DFT results

NbNiAs [Pnma], (210) surface, no spin; DFT-PBEsol; surface energy: 1.67 J/m²
orthorhombic Tc2MnB(131) surface [Cmcm]; DFT-r2SCAN; surface energy: 2.82 J/m²
Ga2N [R-3m]; DFT-r2SCAN; formation energy: -0.19 eV per atom
rhombohedral CaMgCoNi3 [R3m], double counting: fixed, bands: r2scan, kelvin: 600; r2SCAN+DMFT at 600 K with a fixed double counting; magnetic ions' share of the states at the poorer edge of the gap by DMFT, taken as 0 if there is no gap or a wide band sets it: 0.00 %
monoclinic MoTcO5 [C2]; r2SCAN+U; density: 4.44 g/cm³; energy above competing phases: 219 meV/atom
monoclinic CsLiMg3Co8Si16O40F8 [C2/m]; r2SCAN+U+rVV10 (remark: the magnetic order is undecided); magnetic moment: 0.31 μB per atom
trigonal Fe5AlH4 [P-3m1]; DFT-r2SCAN; density: 6.43 g/cm³; energy above competing phases: 106 meV/atom; cohesive energy: 3.60 eV/atom; states at Fermi level: 0.40 per eV per atom
Mn2CoGe [Imm2]; DFT-r2SCAN; largest atomic moment: 3.50 μB; magnetisation: 0.00 T; size of the spin polarisation at Fermi level: 0.00 %; lead of parallel spins over the best other order: -43.5 meV per magnetic atom; vs experiment: Mn2CoGe (F-43m): saturation moment per atom = 0.7475 μB (polycrystal, 5 K, SQUID)